First-principles data

cubic KAlHf2O6 [Fm-3m] / MACE-MPA-0 (machine-learned potential) / bulk modulus 144 GPa
tetragonal W2Ni [I4/mmm] / DFT-PBEsol / bulk modulus 280 GPa
orthorhombic Ni3Ag [Cmmm] / EAM (force field) / bulk modulus 123 GPa
InGaAlP3 [P3m1], on the lattice of InGaAlAs3 / PET-MAD-S 1.6 (machine-learned potential) / bulk modulus 48 GPa
orthorhombic ZrTi2VSi4 [Pmmm] / PET-OMat-S (machine-learned potential) / bulk modulus 129 GPa
trigonal Cd2AsI [P3m1] / PBEsol+D3(BJ) / bulk modulus 31 GPa
antifluorite Mg2Sn [Fm-3m] / CHGNet 0.3.0 (machine-learned potential) / bulk modulus 38 GPa [expt.: bulk modulus = 41.3 GPa (single crystal, from measured single-crystal elastic constants)]
rhombohedral Y2ScAlN4 [R3m] / PET-OMat-S+D3(BJ) (machine-learned potential) / bulk modulus 184 GPa
orthorhombic ordered Ga0.2Al0.8As [Imm2] / PET-MAD-S 1.6+D3(BJ) (machine-learned potential) / bulk modulus 70 GPa
MoB2 [P63/mmc] / PET-OMat-S (machine-learned potential) / bulk modulus 308 GPa [expt.: MoB2 (R-3m): bulk modulus = 299 GPa (powder, synchrotron XRD in a diamond anvil cell)]
Ga2NAs [P-4m2], on the lattice of Ga2NP / DFT-PBEsol / bulk modulus 139 GPa
rhombohedral GaAl4As4Bi [R3m] / MACE-MPA-0 (machine-learned potential) / bulk modulus 69 GPa